Computed values

Compound  Space group  Case  Functional  Remark  Result  experiment
Ba2CuO6Te  C2/m  neutral Ba vacancy (12-fold site), supercell of 40 atoms  r²SCAN+D3(BJ)-ATM  -  computed widest gap near the Fermi level 0.810 eV; computed gap between filled and empty levels 0.000 eV  -
Y$_3$Co$_2$Al$_9$ intermetallic  C2/m  neutral Co-on-Y antisite (17-fold site), pure-element reservoirs, 28-atom supercell  hybrid DFT (HSE06)  doubtful: it includes the strain energy of another functional's geometry  defect formation energy 3.51 eV  -
IrPb intermetallic  Cmcm  -  DFT (r2SCAN)  -  volume 21.1 Å³ per atom  IrPb (P63/mmc): volume 19.21 Å³/atom (diffraction)
HfTiSnS6  R3  -  r²SCAN+D3(BJ)  -  mean electron mass 0.84 electron masses  -
La$_3$Zn$_2$Ga intermetallic  Cmmm  (1 0 0)-oriented surface, 10.5-Å-thick slab  DFT (r2SCAN)  -  work function 2.90 eV  -
InGaTe2  I4/mcm  (101) surface, 5.2 Å film  DFT (LDA)  doubtful: it includes the strain energy of another functional's geometry  surface energy 0.31 J/m²  -
tetragonal LaVO4  I41/amd  Pt substituting for V, 25% Pt  hybrid DFT (HSE06)  -  computed widest gap near the Fermi level 1.496 eV; computed gap between filled and empty levels 1.496 eV; net spin moment of the cell 1 μB; largest spin moment on one atom 0.345 μB  undoped LaVO4 (monoclinic monazite, P21/c): band gap 3.4 eV (powder, 300 K, diffuse reflectance)
La$_2$PtPd$_2$ intermetallic  Immm  (0 1 0)-oriented surface, 13.3-Å-thick slab  DFT (r2SCAN)  -  surface energy 0.98 J/m²  -
NaYTl$_2$Cl$_6$ (sodium yttrium thallium chloride)  R$\bar{3}$  (11$\bar{2}$0)-oriented surface, 15.0-Å-thick slab  HISS  -  computed smallest direct gap 5.149 eV  -
AgInBi intermetallic  F$\bar{4}$3m  -  DFT (LDA)  doubtful  density of states within about 0.2 eV of the Fermi level 0.629 states/eV per atom; mean Fermi velocity 8.016 10⁵ m/s  -
SrCaZn2Sn2  P3m1  Sc substituting for Sr, 1 in 4  DFT (r2SCAN)  doubtful: it includes the strain energy of another functional's geometry  substitution energy 0.98 eV  -
Zr$_8$Au intermetallic  I4/mmm  (0 0 1)-oriented surface, 4.2-Å-thick slab  DFT-PBEsol  -  surface energy 1.55 J/m²  -
OsSbTe  P2$_1$/c  (1 0 0)-oriented surface, 12.1-Å-thick slab  HSE03  -  ionization potential 4.97 eV  -
Ba3CaF8  I4/mmm  neutral Ca-on-Ba antisite (site 1 of 2), 24-atom cell  PBEsol+D3(BJ)  -  computed widest gap near the Fermi level 6.046 eV; computed gap between filled and empty levels 6.046 eV  -
Sc2Mn3Fe  P63/mmc  Ta substituting for Sc, 1 in 12  DFT-PBEsol  -  lattice constant a 4.747 Å; lattice constant c 8.112 Å; mean distance from the doped site to its 16 nearest neighbours 2.836 Å; change in volume per atom -0.559 %  -
Ir$_2$AuZn$_4$ intermetallic  Cmmm  -  vdW-DF-C09  -  density of states within about 0.4 eV of the Fermi level 0.299 states/eV per atom  -
Ga$_5$AlPSb$_5$  P1  neutral Li interstitial defect, pure-element reservoirs, 24-atom supercell  DFT-PBEsol  doubtful  defect formation energy -0.38 eV  -
SnGeSe4  C2/c  -  N12  -  computed smallest direct gap 0.407 eV  -
Rh$_8$Pt intermetallic  I4/mmm  (1 0 0)-oriented surface, 8.1-Å-thick slab  DFT-PBEsol  -  density of states within about 0.2 eV of the Fermi level 1.735 states/eV per atom  -
YCoAl$_5$ intermetallic  P4/mmm  -  PBEsol+DMFT  -  largest lasting moment of a d shell in the paramagnet 0.065 μB; largest instantaneous moment of a d shell 1.317 μB  -
Fe$_5$Ga intermetallic  C2/m  (1 0 0)-oriented surface, 3.4-Å-thick slab  DFT-PBEsol  -  work function 4.08 eV  -
Ni$_3$Cu$_2$Ga intermetallic  P$\bar{3}$m1  (11$\bar{2}$0)-oriented surface, 7.9-Å-thick slab  HSE12s  -  work function 4.64 eV  -
IrCoPtAl intermetallic  P4mm  (1 1 0)-oriented surface, 5.9-Å-thick slab  hybrid DFT (HSE06)  doubtful: it includes the strain energy of another functional's geometry  surface energy 2.07 J/m²  -
Ru$_2$CuCo$_2$ intermetallic  Cm  -  PET-OMat-S (machine-learned potential)  -  volume 12.4 Å³ per atom  -
WP2  Cmc21  Au substituting for W, 8.33% Au  r²SCAN+D3(BJ)-ATM+SOC  doubtful: the average over energy may be far from the value at the Fermi level itself, and can even change the other way  density of states within about 0.4 eV of the Fermi level 0.214 states/eV per atom  -
As$_{14}$Au$_2$Te$_{19}$  P1  middle pair  MS1  doubtful: it includes the strain energy of another functional's geometry  interaction energy of the pair (negative for attraction) -0.784 eV  -
RhCo8S8  I4/mmm  Mn substituting for Co, 1 in 16  DFT (r2SCAN)  doubtful: the cells may be in different spin or electronic states, so their differences needn't come from the stated change  substitution energy -0.30 eV  -
CsMnVCl$_6$ (cesium manganese vanadium chloride)  P312  (11$\bar{2}$0)-oriented surface, 12.6-Å-thick slab  WC  -  work function 5.29 eV  -
YZnPS  -  2D sheet  hybrid DFT (HSE06)  -  computed widest gap near the Fermi level 1.901 eV; computed gap between filled and empty levels 1.901 eV  -
Rb$_2$SiH$_5$F  I4mm  (1 0 0)-oriented surface, 5.7-Å-thick slab  HLE17  -  ionization potential 5.93 eV  -
BiMnSe$_3$ (bismuth manganese selenide)  P2$_1$/m  -  HISS  -  computed band gap 0.00 eV  -
Cs$_2$SrSn$_2$Se$_4$ (cesium strontium tin selenide)  C2/m  neutral vacancy on the Se sublattice (7-fold site), 27-atom supercell  DD-r²SCANH  -  computed widest gap near the Fermi level 1.643 eV; computed gap between filled and empty levels 1.643 eV  -